Calculated properties

- Ni6AlGe (space group P4/mmm), +3.6% shear strain between [001] and [110]: GGA-PBE density of states within about 0.2 eV of the Fermi level 0.828 states/eV per atom, spin polarisation near the Fermi level -38.45 %, largest spin moment on one atom 0.187 μB, energy relative to the unstrained cell 5.265 meV/atom, shear stress 4.139 GPa
- titanium(IV) oxide(B) (space group C2/m), -1% uniaxial strain along [010]: Buckingham (force field) energy relative to the unstrained cell 1.128 meV/atom, uniaxial stress, positive in tension -3.059 GPa
- Pb$_{2}$SbVO$_{6}$ (space group Amm2), -1% uniaxial strain along [010]: GGA-PBEsol density of states within about 0.2 eV of the Fermi level 0.285 states/eV per atom, spin polarisation near the Fermi level 83.13 %, largest spin moment on one atom 1.385 μB, energy relative to the unstrained cell 0.862 meV/atom, uniaxial stress, positive in tension -1.971 GPa
- Ni$_{3}$CoFe$_{4}$ (space group I4/mmm): GGA-PBEsol formation energy -0.02 eV per atom
- Sn$_{2}$HfSr$_{3}$O$_{9}$ (space group P4/mmm): PBEsol+U calculated smallest direct gap 2.109 eV
- Al$_{8}$C$_{3}$Ge$_{3}$ (space group C2/m): GGA-PBEsol density 3.510 g/cm³, mean distance to the nearest neighbour 2.102 Å, lattice constant a 20.28 Å, lattice constant b 3.267 Å, lattice constant c 6.849 Å, β of the conventional cell 101.7 °
- InAlO3 (space group R3c): HSE06@PBE calculated smallest direct gap 3.800 eV
- Mg$_{2}$PI (space group P3m1): HSE06@PBE calculated band gap 1.99 eV
- MoCrC2 (space group P63/mmc): PET-OMat-S (machine-learned potential) (remark: without LO-TO splitting) highest zone-center phonon frequency 747 cm⁻¹
- In$_{4}$FeMnO$_{8}$ (space group F$\bar{4}$3m), -1% biaxial strain in the (001) plane: GGA-PBEsol (remark: not the ground state) density 6.434 g/cm³, mean distance to the nearest neighbour 2.073 Å, shortest distance from Fe to its first shell of neighbours 2.014 Å, longest distance from Fe to its first shell of neighbours 2.014 Å, strain normal to the (001) plane 1.197 %
- wurtzite cadmium(II) telluride (space group P6$_{3}$mc), +3% biaxial strain in the (0001) plane: revPBE mean electron effective mass 0.05 electron masses [observed: unstrained CdTe (F-43m): electron mass = 0.11 m_e (298 K)]
- VTiO$_{4}$ (space group I4$_{1}$md): HSE largest spin moment on one atom 0.790 μB
- Pd3Au3Sn2 (space group R-3m): rev-vdW-DF2 (remark: doubtful: it includes the strain energy of another functional's geometry) formation energy -0.15 eV per atom
- CsCl-type IrGa (space group Pm-3m): PW91 calculated band gap 0.00 eV
- AlGa$_{2}$N$_{3}$ (space group P3m1), +1% biaxial strain in the (0001) plane: GGA-PBE mean electron effective mass 0.19 electron masses
- ordered Sn$_{0.5}$Ge$_{0.5}$O$_{2}$ (space group Pmn2$_{1}$), -2.4% biaxial strain in the (001) plane: GGA-PBE mean in-plane stress, positive in tension -7.026 GPa
- Li2PbSb2O7 (space group I4/mmm): MACE-MPA-0 (machine-learned potential) (remark: without LO-TO splitting) highest zone-center phonon frequency 704 cm⁻¹
- Pb$_{3}$S$_{2}$Se (space group I4/mmm), +0.8% biaxial strain in the (001) plane: GGA-PBE strain normal to the (001) plane -0.192 %
- ZnLa (space group Pm$\bar{3}$m): DFT-LDA density of states within about 0.2 eV of the Fermi level 0.966 states/eV per atom, mean Fermi velocity 4.699 10⁵ m/s, shear modulus (Hill average) 27.39 GPa, Young's modulus (Hill average) 71.17 GPa, elastic constant C11 78.75 GPa, elastic constant C12 49.34 GPa
- SnMnSe$_{3}$ (space group R3), -1% uniaxial strain along [0001]: GGA-PBEsol calculated band gap 0.00 eV
- scandium orthoniobate (ScNbO$_{4}$) (space group P$\bar{4}$m2), at 4 GPa: DFT-LDA (remark: doubtful) mean electron effective mass 0.56 electron masses
- Y$_{2}$PCl$_{3}$ (space group P4/mmm), -1.5% biaxial strain in the (100) plane: r²SCAN calculated band gap 0.00 eV
- Cd2SeTe (space group P3m1), at 2 GPa: PET-OMAD-S (machine-learned potential) volume 29.9 Å³ per atom
- Cd$_{3}$Mg$_{3}$S$_{5}$Se (space group P3m1), +6.75% shear strain between [1-100] and [11-20]: PBE+D3(BJ) calculated band gap 1.64 eV
- rock-salt BaTe (space group Fm-3m), -4.5% uniaxial strain along [111]: B3PW91 calculated smallest direct gap 2.869 eV
- AlIn$_{2}$NSb$_{2}$ (space group C2/m): PET-MAD-S 1.6 (machine-learned potential) bulk modulus 41 GPa
- C15 TaCo2 (space group Fd-3m): r²SCAN net magnetic moment 1.10 μB per atom
- tetragonal WSi2 (space group I4/mmm): GGA-PBE density of states within about 0.2 eV of the Fermi level 0.091 states/eV per atom, shear modulus (Hill average) 189.3 GPa, Young's modulus (Hill average) 440.9 GPa, energy relative to the P6222 structure -67.39 meV/atom [observed: shear modulus = 204 GPa, Young's modulus = 468 GPa]
- KLaC2O6 (space group Cm), +3% biaxial strain in the (001) plane, other dimensions held: PET-MAD-S 1.6 (machine-learned potential) energy relative to the unstrained cell 7.475 meV/atom, mean in-plane stress, positive in tension 2.776 GPa
- HfZn2 (space group Fd-3m), on the lattice of HfCo2: PET-OMat-S (machine-learned potential) shear modulus (Hill average) 116.9 GPa, Young's modulus (Hill average) 305.2 GPa, elastic constant C11 411.8 GPa, elastic constant C12 185.7 GPa, elastic constant C44 119.6 GPa, Poisson's ratio (Hill average) 0.305
- CdK$_{2}$Se$_{2}$O$_{6}$ (space group R$\bar{3}$m), -0.5% biaxial strain in the (0001) plane: GGA-PBE lattice constant a 5.768 Å, lattice constant c 19.46 Å, density 3.948 g/cm³, mean distance to the nearest neighbour 1.992 Å, shortest distance from O to its first shell of neighbours 1.727 Å, longest distance from O to its first shell of neighbours 1.727 Å [observed: unstrained CdK2Se2O6 (R-3m): a = 5.697, c = 18.949 Å (298 K, diffraction)]
- ZrO2 (space group P42/nmc), +2.4% uniaxial strain along [001], other dimensions held: MACE-MPA-0 (machine-learned potential) (remark: without LO-TO splitting) highest zone-center phonon frequency 596 cm⁻¹ [observed: unstrained ZrO2 (tetragonal, P42/nmc): highest zone-centre phonon = 648 cm⁻¹ (powder, Raman spectroscopy)]